{"formula": "Cr3N2H", "sg": "R-3m", "xc": "DFT-PBE", "shear modulus [GPa]": 197, "elastic modulus (E) [GPa]": 465}
{"formula": "ZrNb4Be2Si", "sg": "Fmm2", "case": "spin-restricted", "xc": "DFT-r2SCAN", "formation energy per atom [eV per atom]": -0.34}
{"formula": "Cu5F14", "sg": "P-1", "case": "transition: Curie", "xc": "PBE force theorem", "θCW (magnetic force theorem) [K]": -269, "force-theorem magnon bandwidth [meV]": 340}
{"formula": "L12 ErPt3", "xc": "DFT-PBE", "remark": "4f moments left out", "magnetization M [μB/atom]": 0.00}
{"formula": "BaTaIr5B2", "sg": "P4/mmm", "xc": "DFT-PBE", "mass density [g/cm³]": 14.36, "energy relative to the most stable decomposition products [meV per atom]": 41, "cohesive energy of the solid [eV per atom]": 7.12, "DOS at EF [per eV per atom]": 0.51}
{"formula": "RbReN3Cl5", "sg": "Immm", "xc": "r2SCAN+rVV10", "largest site-resolved magnetic moment [μ_B]": 0.99, "energy advantage of parallel spin alignment over the best alternative arrangement [meV per magnetic atom]": -135}
{"formula": "C3H4O2Se", "sg": "P-1", "xc": "r2SCAN+rVV10", "magnetization M [μB/atom]": 0.00}
{"formula": "Cs2PbCdTe4", "sg": "I-42m", "xc": "r2SCAN+rVV10", "magnetization M [μB/atom]": 0.00}
{"formula": "Mn6AgZnC2", "sg": "Fm-3m", "xc": "DFT-r2SCAN", "mass density [g/cm³]": 6.79, "cohesive energy of the solid [eV per atom]": 3.97, "DOS at EF [per eV per atom]": 0.303}
{"formula": "MoPtSi", "sg": "Pnma", "xc": "DFT-r2SCAN", "mass density [g/cm³]": 12.24, "energy relative to the most stable decomposition products [meV per atom]": 71, "cohesive energy of the solid [eV per atom]": 5.83, "DOS at EF [per eV per atom]": 0.41}
{"formula": "Th2ZrO6", "sg": "Immm", "xc": "DFT-HSE06", "calculated direct gap Eg^dir [eV]": 5.31}
{"formula": "TlCuZrTe3", "sg": "Cmcm", "xc": "HSEsol", "calculated direct gap Eg^dir [eV]": 0.39, "mass density [g/cm³]": 7.52, "energy relative to the most stable decomposition products [meV per atom]": -13}
{"formula": "WCl3", "sg": "P63/mcm", "xc": "r2SCAN+U", "formation energy per atom [eV per atom]": -1.03}
{"formula": "Ge2HS4Br", "sg": "P1", "xc": "DFT-HSE06", "calculated direct gap Eg^dir [eV]": 3.87}
{"formula": "VOBrF", "sg": "P4mm", "xc": "r2SCAN+U", "magnetization M [μB/atom]": 0.00}
{"formula": "Mn2RuPd", "sg": "Fm-3m", "xc": "DFT-r2SCAN", "shear modulus [GPa]": 48, "elastic modulus (E) [GPa]": 132}
{"formula": "cubic perovskite CsSrF3", "xc": "DFT-r2SCAN", "mass density [g/cm³]": 4.26, "energy relative to the most stable decomposition products [meV per atom]": 18, "cohesive energy of the solid [eV per atom]": 4.69}
{"formula": "antifluorite K2O", "sg": "Fm-3m", "xc": "r2SCAN+rVV10", "cell volume per atom [Å3/atom]": 21.1, "measured": "volume = 22.22 Å³/atom (diffraction)"}
{"formula": "Rb2LiMoCl6", "sg": "P-6m2", "xc": "DFT-r2SCAN", "formation energy per atom [eV per atom]": -1.82}
{"formula": "La2Ni2I", "sg": "Cmmm", "xc": "DFT-r2SCAN", "cell volume per atom [Å3/atom]": 25.9}
{"formula": "K4SeS2", "sg": "R-3m", "case": "gap: G0W0, wavelength: 589, thickness: 500", "xc": "r2SCAN+rVV10 with independent particles and G0W0's gap, at 589 nm", "refractive index at 589 nm (for photon energies below the direct gap)": 2.01, "birefringence at 589 nm (if below the direct band gap)": 0.695}
{"formula": "CoMn(BO3)2", "sg": "R-3", "xc": "r2SCAN+U", "magnetization M [μB/atom]": 0.00}
{"formula": "Tl2Fe4O7", "sg": "Cm", "xc": "DFT-r2SCAN", "magnetization M [μB/atom]": 0.00}
{"formula": "Rb2TcOF4", "sg": "Cmc2_1", "xc": "DFT-r2SCAN", "largest site-resolved magnetic moment [μ_B]": 1.36, "saturation magnetic polarisation Js [T]": 0.00, "energy advantage of parallel spin alignment over the best alternative arrangement [meV per magnetic atom]": -16}